CoRu₃ (20-21) in P6₃/mmc (no spin) was studied in DFT-LDA, where its vacuum work function equals 5.3 eV.
Pr2Th3 in R-3m was studied in DFT (r2SCAN), where its intermediate-to-maximum principal plasma frequency ratio equals 1, its integrated solar absorptance A_sol of an optically flat surface equals 24 %, its quasi-static Q_LSPR (−ε_1/ε_2) at 1064 nm equals 0.38, its spectral reflectance at 1064 nm equals 75 % and its difference in reflectivity between polarization directions at a wavelength of 1064 nm equals 5 points.
CuMg₃O₄ in I4/mcm was studied in DFT (r2SCAN), where its magnetic moment equals 0.0 μB/atom.
Hf(SeO₄)₂ in Pnma was studied in DFT (r2SCAN), where its E_f equals -1.4 eV/atom.
Within DFT (r2SCAN), Cs5Bi2 in Ibam is found to have a calculated density of 4.55 g/cm3, an energy above the lowest-energy combination of other phases of 39 meV per atom, an atomisation energy per atom of 1.61 eV/atom and a density of states at the Fermi level of 1.13 per eV per atom.
Within rev-vdW-DF2, ZrHg in P4/mmm is found to have a magnetic moment of 0.0 μB/atom.
lanthanum zirconium oxide in C2/m was studied in DFT (r2SCAN), where its E_f equals -3.6 eV/atom. In the lab, La2Zr2O7 (Fd-3m) shows a formation enthalpy of -4102 kJ/mol, or -3.865 eV/atom (powder, 298 K, high-temperature oxide melt drop solution calorimetry).
Within DFT (r2SCAN), AlB2-type yttrium diboride is found to have a r²SCAN fraction of the positive part of CTE(300 K) compensated by modes with γ_i < 0 of 0.00 %, a fully quasi-harmonic mean linear thermal expansivity at T = 300 K computed with r2SCAN of 6.8 ×10⁻⁶ K⁻¹ and a mean (∂P/∂T)_V (300–1000 K, r2SCAN) of 4.11 MPa/K. Experiment gives it a linear thermal expansion coefficient of 8.5 10⁻⁶/K (along c, 300 to 900 K).